Simulation summary

1. CaZn<sub>2</sub> in Imma: vdW-DF2 bulk modulus B<sub>0</sub> 35 GPa
2. fcc Pt: r2SCAN+D4 bulk modulus B<sub>0</sub> 281 GPa [measured: bulk modulus = 277 GPa (298 K)]
3. Li<sub>2</sub>B<sub>4</sub>O<sub>7</sub> in I4<sub>1</sub>cd: RPBE (remark: it relaxed far from the starting structure) bulk modulus B<sub>0</sub> 42 GPa
4. orthorhombic CaZrO<sub>3</sub> in Pnma: PET-MAD, Reuss's bound at 300 K, on a structure that the potential relaxed and DFT didn't bulk modulus B<sub>0</sub> 153 GPa [measured: bulk modulus = 154 GPa (high-pressure diffraction)]
5. chalcopyrite CdSnAs2 in I-42d: RPBE bulk modulus B<sub>0</sub> 42 GPa
6. cubic BaSnO<sub>3</sub> in Pm-3m: vdW-DF3-opt2 bulk modulus B<sub>0</sub> 146 GPa [measured: bulk modulus = 146 GPa (cubic, ceramic)]
7. AlB2-type ScB<sub>2</sub>: HSE06 bulk modulus B<sub>0</sub> 201 GPa [measured: bulk modulus = 196 GPa (powder, high-pressure X-ray diffraction)]
8. strontianite (SrCO<sub>3</sub>) in Pnma: r2SCAN0, Reuss's bound, as under hydrostatic pressure bulk modulus B<sub>0</sub> 64 GPa [measured: bulk modulus = 58 GPa (strontianite, isothermal, pressure derivative assumed 4, DAC compression)]
9. 1T-TiSe2 in P-3m1: PBEsol bulk modulus B<sub>0</sub> 36 GPa
10. ZnTe in F-43m: PBE+D3 bulk modulus B<sub>0</sub> 49 GPa [measured: bulk modulus = 51 GPa (zincblende)]
11. garnet-type Co<sub>3</sub>Al<sub>2</sub>Si<sub>3</sub>O<sub>12</sub>: optB86b-vdW bulk modulus B<sub>0</sub> 176 GPa
12. cubic Laves phase CaAl<sub>2</sub>: rev-vdW-DF2 bulk modulus B<sub>0</sub> 58 GPa [measured: bulk modulus = 47 GPa]
13. Zr<sub>2</sub>InC MAX phase: vdW-DF2 bulk modulus B<sub>0</sub> 103 GPa [measured: bulk modulus = 127 GPa (MAX phase)]
14. reedmergnerite (NaSi<sub>3</sub>BO<sub>8</sub>): revTPSS bulk modulus B<sub>0</sub> 66 GPa [measured: bulk modulus = 68.7 GPa (triclinic feldspar, B ordered in T1o, high-pressure powder X-ray diffraction)]
15. beta-AgI: rVV10 bulk modulus B<sub>0</sub> 30 GPa [measured: bulk modulus = 24 GPa (β)]
16. chalcopyrite AgGaSe<sub>2</sub>: HSEsol bulk modulus B<sub>0</sub> 62 GPa [measured: bulk modulus = 59.8 GPa (chalcopyrite)]